Within r2SCAN+rVV10, averaged at 300 K, Bi2Zn5S8 (space group P-4m2) is found to have an avg. mh* of 2.39 m_e.

trigonal InZn₂CuO₄ (space group P3̄m1, #164) was studied in r²SCAN, where its magnetization M equals 0.00 μB/atom.

Within GGA-PBEsol, RbHClF (space group Cm) is found to have a volume per atom of 24.5 Å³ per atom.

cubic VAlO₄ (space group Fd3̄m, #227) was studied in r2SCAN, of the electrons alone, at long wavelengths, where its refraction index equals 2.005 and its birefringence equals 0.000.

Within r2SCAN+rVV10, orthorhombic Mg₂GeO₄ (space group Pnma, #62) is found to have a volume per atom of 10.8 Å³ per atom. As measured, Mg2GeO4 (Fd-3m) has a volume of 10.01 Å³/atom (diffraction).

tetragonal Zr₂RhN₂ (space group I4/mmm, #139) was studied in GGA-PBEsol, where its magnetization M equals 0.00 μB/atom.

Within r²SCAN, rhombohedral CaGeO₃ (space group R3̄c, #167) is found to have an electronic contribution to the dielectric constant from r2SCAN of 4.05.

Within r²SCAN, cubic Rh₆Sr₆Li₁₇ (space group Fm3̄m, #225) is found to have a formation energy of -0.07 eV per atom.

tetragonal Re₂CaP₂ (space group I4/mmm, #139) was studied in r²SCAN, where its density ρ equals 9.44 g/cc, its crystal binding energy relative to isolated atoms equals 5.35 eV per atom and its electronic DOS g(EF) equals 0.666 per eV per atom.

orthorhombic NaGe₃P₃ (space group Pmc2₁, #26) was studied in r²SCAN, where its magnetization M equals 0.00 μB/atom.

rhombohedral OsV₃Hf₂ (space group R3̄m, #166) was studied in isotropic Eliashberg theory in PBEsol, where its isotropic Eliashberg Tc equals 0.0 K.

Within at 0 K, r2SCAN+rVV10, orthorhombic Ti₂PbCaO₆ (space group Pmc2₁, #26) is found to have a maximum rij^S of 46.13 pm/V, a maximum clamped electro-optic figure of merit n³r of 684.8 pm/V and a maximum clamped n³r/ε (ε along the applied field) of 7.43 pm/V.